DFT results

formula & space group & measured & theory & remark & result \\
\hline
rhombohedral Sc$_3$BN & R-3m & - & PBEsol & the magnetic order is undecided & max. atomic moment 0.34 μB; μ_0M_s 0.03 T; modulus of the electron spin polarization P(E$_F$) 3 %; min(E$_{non}$-FM) − E$_{FM}$ 0.0 meV per magnetic atom \\
ilmenite nickel(II) titanate & R-3 & ordered moment = 2.2 μB (trigonal, for Ni, 4.2 K), saturation moment per atom = 0.446 μB (in a saturating field, 1.5 K, pulsed-field magnetisation) & r²SCAN+U & - & max. atomic moment 1.69 μB; μ_0M_s 0.00 T; min(E$_{non}$-FM) − E$_{FM}$ -2 meV per magnetic atom \\
orthorhombic CoFe$_2$Se$_2$S & Pmmn & - & r2SCAN & - & max. atomic moment 3.09 μB; μ_0M_s 0.00 T; min(E$_{non}$-FM) − E$_{FM}$ -283 meV per magnetic atom \\
monoclinic Co$_6$NiCuB$_4$ & Pm & - & r2SCAN & - & max. atomic moment 1.50 μB; μ_0M_s 0.00 T; modulus of the electron spin polarization P(E$_F$) 0.00 %; min(E$_{non}$-FM) − E$_{FM}$ -11 meV per magnetic atom \\
orthorhombic HgNpO$_4$ & Cmmm & - & r²SCAN+U & - & max. atomic moment 0.84 μB; μ_0M_s 0.00 T; min(E$_{non}$-FM) − E$_{FM}$ -3 meV per magnetic atom \\
A15 Ti$_3$Ir & Pm-3n & - & r2SCAN & - & max. atomic moment 0.34 μB; μ_0M_s 0.07 T; modulus of the electron spin polarization P(E$_F$) 1 %; min(E$_{non}$-FM) − E$_{FM}$ -4.1 meV per magnetic atom \\
C15 ZrV2 & Fd-3m & - & r2SCAN & the magnetic order is undecided & max. atomic moment 1.19 μB; μ_0M_s 0.00 T; modulus of the electron spin polarization P(E$_F$) 0.00 %; min(E$_{non}$-FM) − E$_{FM}$ -17 meV per magnetic atom \\
monoclinic Co$_3$Mn$_7$O$_{11}$ & Pm & - & r²SCAN+U & the magnetic order is undecided & max. atomic moment 4.18 μB; μ_0M_s 0.36 T; min(E$_{non}$-FM) − E$_{FM}$ -34 meV per magnetic atom \\
monoclinic Cu$_2$MnSnO$_4$ & P2/m & - & r2SCAN & - & max. atomic moment 4.21 μB; μ_0M_s 0.00 T; min(E$_{non}$-FM) − E$_{FM}$ -10 meV per magnetic atom \\
monoclinic CuPdPt$_2$O$_4$ & P2/m & - & r²SCAN+U & - & max. atomic moment 0.54 μB; μ_0M_s 0.00 T; modulus of the electron spin polarization P(E$_F$) 0.00 %; min(E$_{non}$-FM) − E$_{FM}$ -4 meV per magnetic atom \\
cubic MnPtSb & F-43m & ordered moment = 4.02 μB (half-Heusler, for Mn, spin moment only, XMCD sum rules), saturation magnetisation = 0.691 T (bulk value, approximate) & r2SCAN & - & max. atomic moment 4.12 μB; μ_0M_s 0.81 T; modulus of the electron spin polarization P(E$_F$) 43 %; min(E$_{non}$-FM) − E$_{FM}$ 125 meV per magnetic atom \\
rhombohedral Mg$_2$TaVO$_6$ & R3 & - & r²SCAN+U & - & max. atomic moment 1.51 μB; μ_0M_s 0.00 T; min(E$_{non}$-FM) − E$_{FM}$ -2 meV per magnetic atom \\
Cr2O5 & C2/c & - & r2SCAN & - & max. atomic moment 1.04 μB; μ_0M_s 0.35 T; min(E$_{non}$-FM) − E$_{FM}$ 32 meV per magnetic atom \\
orthorhombic TiTaO$_4$ & F222 & - & r²SCAN+U & the magnetic order is undecided & max. atomic moment 0.68 μB; μ_0M_s 0.15 T; modulus of the electron spin polarization P(E$_F$) 57 %; min(E$_{non}$-FM) − E$_{FM}$ 1 meV per magnetic atom \\
orthorhombic CuPtO$_2$ & Pmna & - & r²SCAN+U & - & max. atomic moment 0.64 μB; μ_0M_s 0.00 T; min(E$_{non}$-FM) − E$_{FM}$ -21 meV per magnetic atom \\
monoclinic Cu$_3$ZrO$_4$ & C2/m & - & r²SCAN+U & - & max. atomic moment 0.66 μB; μ_0M_s 0.00 T; min(E$_{non}$-FM) − E$_{FM}$ -7 meV per magnetic atom \\
rhombohedral Co$_3$CrO$_6$ & R3 & - & r2SCAN & the magnetic order is undecided & max. atomic moment 2.30 μB; μ_0M_s 0.40 T; min(E$_{non}$-FM) − E$_{FM}$ 2 meV per magnetic atom \\
orthorhombic iron tetraboride & - & - & r2SCAN & the magnetic order is undecided & max. atomic moment 0.13 μB; μ_0M_s 0.06 T; modulus of the electron spin polarization P(E$_F$) 58 %; min(E$_{non}$-FM) − E$_{FM}$ 2 meV per magnetic atom \\
trigonal Mn$_4$FeGe$_3$ & P-31m & Mn0.8Fe0.2Ge0.6 (alloy, P63/mcm): saturation moment per atom = 1.469 μB (saturation moment per metal atom) & r2SCAN & - & max. atomic moment 3.45 μB; μ_0M_s 1.58 T; modulus of the electron spin polarization P(E$_F$) 15 %; min(E$_{non}$-FM) − E$_{FM}$ 90 meV per magnetic atom \\
monoclinic nickel chlorate (Ni(ClO$_3$)$_2$) & P2$_1$/c & - & r²SCAN+U & - & max. atomic moment 1.72 μB; μ_0M_s 0.20 T; min(E$_{non}$-FM) − E$_{FM}$ 1 meV per magnetic atom \\
monoclinic CuZnTa$_2$O$_7$ & Pc & - & r²SCAN+U & - & max. atomic moment 0.69 μB; μ_0M_s 0.00 T; min(E$_{non}$-FM) − E$_{FM}$ -0.7 meV per magnetic atom \\
La2Cu2O5 & Pbam & - & r²SCAN+U & - & max. atomic moment 0.60 μB; μ_0M_s 0.00 T; min(E$_{non}$-FM) − E$_{FM}$ -137 meV per magnetic atom \\
orthorhombic Y$_2$CrO$_5$ & Pnma & - & r2SCAN & - & max. atomic moment 1.54 μB; μ_0M_s 0.00 T; min(E$_{non}$-FM) − E$_{FM}$ -1 meV per magnetic atom \\
orthorhombic HfZrCu & Fmmm & - & r2SCAN & the magnetic order is undecided & max. atomic moment 0.07 μB; μ_0M_s 0.03 T; modulus of the electron spin polarization P(E$_F$) 3 %; min(E$_{non}$-FM) − E$_{FM}$ 1 meV per magnetic atom \\
GdCuO3 & Pbcm & - & r2SCAN & - & max. atomic moment 6.86 μB; μ_0M_s 0.00 T; min(E$_{non}$-FM) − E$_{FM}$ -2 meV per magnetic atom \\
Dy2Mn2BeB7 & Pmc21 & - & r2SCAN & 4f moments left out & max. atomic moment 2.24 μB; μ_0M_s 0.00 T; modulus of the electron spin polarization P(E$_F$) 0.00 %; min(E$_{non}$-FM) − E$_{FM}$ -52 meV per magnetic atom \\
monoclinic RbNaMo$_2$O$_4$ & P2/m & - & r²SCAN+U & - & max. atomic moment 1.79 μB; μ_0M_s 0.00 T; min(E$_{non}$-FM) − E$_{FM}$ -65 meV per magnetic atom \\
triclinic Co$_2$Ni$_{13}$ & P-1 & - & r2SCAN & - & max. atomic moment 2.00 μB; μ_0M_s 0.97 T; modulus of the electron spin polarization P(E$_F$) 72 %; min(E$_{non}$-FM) − E$_{FM}$ 51 meV per magnetic atom \\
trigonal MgIr$_2$O$_6$ & P321 & - & r2SCAN & - & max. atomic moment 0.53 μB; μ_0M_s 0.00 T; modulus of the electron spin polarization P(E$_F$) 0.00 %; min(E$_{non}$-FM) − E$_{FM}$ -14 meV per magnetic atom \\
rhombohedral Cu$_2$MgMn$_3$O$_8$ & R-3m & CuMg0.5Mn1.5O4 (alloy, spinel, Fd-3m): saturation moment per atom = 0.489 μB (4.2 K, treated at 900 C in O2, cooled very slowly) & r²SCAN+U & - & max. atomic moment 3.00 μB; μ_0M_s 0.74 T; modulus of the electron spin polarization P(E$_F$) 100 %; min(E$_{non}$-FM) − E$_{FM}$ 29.3 meV per magnetic atom \\
orthorhombic barium cuprate (BaCuO$_2$) & Cmcm & - & r²SCAN+U & - & max. atomic moment 0.55 μB; μ_0M_s 0.00 T; min(E$_{non}$-FM) − E$_{FM}$ -164 meV per magnetic atom \\
cubic YMnCu$_4$ & F-43m & - & r2SCAN & - & max. atomic moment 4.30 μB; μ_0M_s 0.58 T; modulus of the electron spin polarization P(E$_F$) 38 %; min(E$_{non}$-FM) − E$_{FM}$ 11 meV per magnetic atom \\